Calculated properties

1. CeCo2Si2 [I4/mmm]: GGA-PBEsol a-axis lattice constant 3.881 Å, c lattice constant 9.727 Å [experimental value: a = 3.96, c = 9.78 Å (diffraction)]
2. Sn3Si4Ge7 [R3m], carbon on the germanium site (C_Ge) (site 2 of 7), 14.3% C substitution: GGA-PBE a-axis lattice constant 4.024 Å, c lattice constant 69.55 Å, average distance from the dopant site to its 4 nearest neighbors 2.282 Å, lattice volume change on a per-atom basis -7.952 %